1. trigonal In3PAs2 (P3m1, no. 156), +1.5% equibiaxial strain in (0001): PBE (remark: doubtful: the gap is so narrow that the bands may be crossed or inverted) calculated energy band gap 0.02 eV [lab value: unstrained In3PAs2 (alloy, F-43m): band gap 0.7 eV (0 K, transmission edge and photoluminescence)]
2. Be5CdO6 (Cm), on the lattice of Be5ZnO6: LDA calculated minimum direct energy gap 3.518 eV
3. tetragonal LiNiVF6 (P4_2nm, no. 102): r2SCAN highest spin magnetic moment among all atomic sites 1.840 μB
4. trigonal TiPt3Se4Te4 (P3m1, no. 156): rVV10 (remark: doubtful: it includes the strain energy of another functional's geometry) formation energy per atom -0.36 eV per atom
5. rhombohedral Sn5C3Ge2 (R3m, no. 160), external pressure of 2.5 GPa: RPBE N(E) within ~0.2 eV of EF 0.252 states/eV per atom
6. Li4CuAsF3 (P6/mmm), at 1.5 GPa: revPBE N(E) within ~0.2 eV of EF 0.449 states/eV per atom
7. monoclinic Mg5ZnO6 (C2/m, no. 12): PBE+D3 (remark: doubtful) hole effective mass mh* harmonically averaged over directions 2.463 mₑ
8. hexagonal SrGa2 (strontium digallide) (P6/mmm, no. 191), ε = +1.6% along [1-100], all other strain components zero: PET-OMAD-S (machine-learned potential) lowest optical phonon frequency at Γ (imaginary shown as negative) 79.00 cm^-1
9. chalcopyrite ZnSnP2 (I-42d): PBE+D3(BJ) average volume per atom 22.9 A^3/atom
10. trigonal ZrSnSSe3 (P3m1, no. 156), +1% equibiaxial strain in (0001): PBE+D3(BJ) calculated minimum direct energy gap 0.947 eV
11. trigonal Ga5AlN4As2 (P3m1, no. 156): r2SCAN average volume per atom 14.8 A^3/atom
12. In2GaAlS6 (P-6m2), at 1.5 GPa: HSE06@PBE calculated minimum direct energy gap 1.176 eV
13. orthorhombic InB2N3 (Cmc2_1, no. 36): PET-OMAD-S (machine-learned potential) (remark: without LO-TO splitting) highest-frequency Γ mode without LO–TO splitting 1032 cm^-1
14. hexagonal AuC6 (P6/mmm, no. 191), external pressure of 3 GPa: PBEsol lattice parameter a 4.255 Å, lattice parameter c 4.994 Å, crystal density 5.705 g/cm3, avg. NN distance rNN 1.620 Å, shortest C nearest-neighbour distance 1.411 Å, first-shell C bond distance (max.) 1.422 Å
15. trigonal MgCdMnO3 (P3m1, no. 156), with the lattice vectors of MgCdZnO3: PBEsol net magnetization 0.81 μB/atom
16. hexagonal ZrSSe (P-6m2, no. 187): PBE+D3(BJ) (remark: doubtful) N(E) within ~0.2 eV of EF 0.227 states/eV per atom
17. rhombohedral GeSi3 (R3m, no. 160): LDA average volume per atom 20.3 A^3/atom
18. monoclinic KLuAg8Sb4 (C2/m, no. 12): PET-OMAD-S (machine-learned potential) formation energy per atom -0.15 eV per atom
19. tetragonal Pb2ZrTiO6 (lead zirconate titanate 50/50) (P4mm, no. 99), -1% strain applied along the [100] axis: PBE average volume per atom 14.4 A^3/atom
20. monoclinic SrSnF4 (P2_1, no. 4): HSEsol calculated minimum direct energy gap 4.732 eV
21. HfTi2Cr2N5 (R3m): r2SCAN (remark: doubtful) net magnetization 0.42 μB/atom
22. Ca2ZrTiO6 (P4/mmm): HSE06 calculated energy band gap 3.17 eV
23. monoclinic HfPtSe4 (C2/m, no. 12), +3.6% equibiaxial strain in (100): LDA N(E) within ~0.2 eV of EF 0.181 states/eV per atom
24. monoclinic LaYTaNbO8 (P2, no. 3), -0.75% equibiaxial strain in (001): PBEsol effective mass of electrons 2.12 mₑ
25. trigonal CaMg2As2 (P-3m1, no. 164), -0.8% equibiaxial strain in (0001): PBEsol strain component in the direction normal to (0001) 0.496 %
26. orthorhombic MoFe4BSi (Cmc2_1, no. 36): PBE highest spin magnetic moment among all atomic sites 2.380 μB
27. NbP (I41md), +1% biaxial strain in the (001) plane: PBEsol average volume per atom 15.7 A^3/atom
28. trigonal ZrSi5C3Ge3 (P3m1, no. 156): PBEsol average volume per atom 16.1 A^3/atom
29. cubic FeIr3 (Pm-3m, no. 221): r2SCAN (remark: not the ground state) N(E) within ~0.2 eV of EF 0.844 states/eV per atom, Fermi velocity averaged over the Fermi surface 4.204 10⁵ m/s, DOS spin polarization near EF 22.16 %, highest spin magnetic moment among all atomic sites 3.257 μB
30. trigonal In6PAs5 (P3m1, no. 156): PBEsol formation energy per atom -0.20 eV per atom
31. tetragonal LaNiSi (I4_1md, no. 109): PBEsol N(E) within ~0.2 eV of EF 0.758 states/eV per atom
32. Zn2Sn2S3Se (Pm): PBEsol avg. NN distance at the Zn site (6 neighbors) 2.688 Å